DFT results

- Sn2AsSe (No. 166): isotropic Eliashberg theory in PBEsol superconducting transition temperature from isotropic Eliashberg theory 10.1 K
- CuAl2-type CuIn2 (No. 140): isotropic Eliashberg theory in PBEsol superconducting transition temperature from isotropic Eliashberg theory 0.5 K
- LiGa2 (No. 194): isotropic Eliashberg theory in PBEsol superconducting transition temperature from isotropic Eliashberg theory 3.3 K
- LiY2Ga (No. 225): isotropic Eliashberg theory in PBEsol superconducting transition temperature from isotropic Eliashberg theory 0.0 K
- Ba2SnSb2 (No. 71): isotropic Eliashberg theory in PBEsol superconducting transition temperature from isotropic Eliashberg theory 2.9 K
- LiSn2Se3 (No. 63): isotropic Eliashberg theory in r²SCAN superconducting transition temperature from isotropic Eliashberg theory 8.0 K
- CsCl-type CuBe: isotropic Eliashberg theory in PBEsol superconducting transition temperature from isotropic Eliashberg theory 0.0 K
- CoCuSi4 (No. 166): isotropic Eliashberg theory in PBEsol superconducting transition temperature from isotropic Eliashberg theory 0.4 K
- ScNbRu2 (No. 225): isotropic Eliashberg theory in PBEsol superconducting transition temperature from isotropic Eliashberg theory 0.0 K
- Mo2TcB2 (No. 127): isotropic Eliashberg theory in PBEsol superconducting transition temperature from isotropic Eliashberg theory 13.6 K
- Lu2TaMoC4 (R-3m): isotropic Eliashberg theory in PBEsol superconducting transition temperature from isotropic Eliashberg theory 12.2 K
- Hf4PdAl (I422): isotropic Eliashberg theory in PBEsol superconducting transition temperature from isotropic Eliashberg theory 5.3 K
- rock salt SnP: isotropic Eliashberg theory in PBEsol superconducting transition temperature from isotropic Eliashberg theory 0.9 K [lab value: superconducting temperature 2.8 K]
- SrCuGe3 (No. 107): isotropic Eliashberg theory in PBEsol superconducting transition temperature from isotropic Eliashberg theory 0.2 K
- Zn2Al (No. 194): isotropic Eliashberg theory in PBEsol superconducting transition temperature from isotropic Eliashberg theory 0.3 K
- Ni6GaTe2 (No. 107): isotropic Eliashberg theory in PBEsol superconducting transition temperature from isotropic Eliashberg theory 0.0 K
- Sc2IrIn (No. 123): isotropic Eliashberg theory in PBEsol superconducting transition temperature from isotropic Eliashberg theory 0.0 K
- Ba2AlGeSi2 (No. 187): isotropic Eliashberg theory in PBEsol superconducting transition temperature from isotropic Eliashberg theory 6.2 K
- Cu3Tl2Al8Pb2 (No. 139): isotropic Eliashberg theory in r²SCAN superconducting transition temperature from isotropic Eliashberg theory 1.6 K
- Nb3Be2 (No. 127): isotropic Eliashberg theory in PBEsol superconducting transition temperature from isotropic Eliashberg theory 5.7 K [lab value: superconducting temperature 2.3 K (tetragonal)]
- Y2P (No. 166): isotropic Eliashberg theory in r²SCAN superconducting transition temperature from isotropic Eliashberg theory 0.0 K
- ReTc (Pmma): isotropic Eliashberg theory in PBEsol superconducting transition temperature from isotropic Eliashberg theory 7.2 K
- CuAu5 (No. 189): isotropic Eliashberg theory in PBEsol superconducting transition temperature from isotropic Eliashberg theory 0.0 K
- LiRuIn2 (Fm-3m): isotropic Eliashberg theory in PBEsol superconducting transition temperature from isotropic Eliashberg theory 0.0 K